First-principles data

With HSE06@PBE, we obtain for Mo2S3Se [Pmn21] (+3% biaxial strain in the (010) plane) a theoretical smallest valence-to-conduction band gap at the same k-point of 1.424 eV.
With HSE06@PBE, we obtain for Na2AuP [Cmcm] (+1% uniaxial strain along [001], other dimensions held) a theoretical smallest valence-to-conduction band gap at the same k-point of 0.820 eV.
With DFT (LDA), we obtain for a 2D form of MoS2 a theoretical smallest valence-to-conduction band gap at the same k-point of 1.872 eV.
Calculations on full-Heusler AlFe2Nb [Fm-3m] with DFT (r2SCAN) yield a theoretical smallest valence-to-conduction band gap at the same k-point of 0.623 eV.
With AM05, we obtain for Al2YLaO6 [P4/mmm] a theoretical smallest valence-to-conduction band gap at the same k-point of 3.466 eV.
Calculations on SnS2 [Fd-3m] with r²SCAN+D3(BJ) yield a theoretical smallest valence-to-conduction band gap at the same k-point of 1.503 eV. In the lab, SnS2 (P-3m1) shows a smallest direct gap of 2.88 eV (optical measurement).
Calculations on a 2D form of MoSeTe with DFT (PBEsol) yield a theoretical smallest valence-to-conduction band gap at the same k-point of 1.410 eV.
Calculations on Sr2ZrHfO6 [Fm-3m] with WC yield a theoretical smallest valence-to-conduction band gap at the same k-point of 3.480 eV.
With HSE06@PBE, we obtain for MgTe [P63mc] (at 4.5 GPa) a theoretical smallest valence-to-conduction band gap at the same k-point of 3.631 eV. When MgTe (F-43m) at ambient pressure is measured, the band gap is 3.5 eV (quoted in the Experimental column of Table 1).
Calculations on AlGaAs2 [P-4m2] with DFT (r2SCAN) yield a theoretical smallest valence-to-conduction band gap at the same k-point of 1.679 eV.
Calculations on a 2D form of ZrSSe with MS2 yield a theoretical smallest valence-to-conduction band gap at the same k-point of 1.095 eV.
Calculations on GeSiO4 [I41md] with PBEsol+U yield a theoretical smallest valence-to-conduction band gap at the same k-point of 2.353 eV.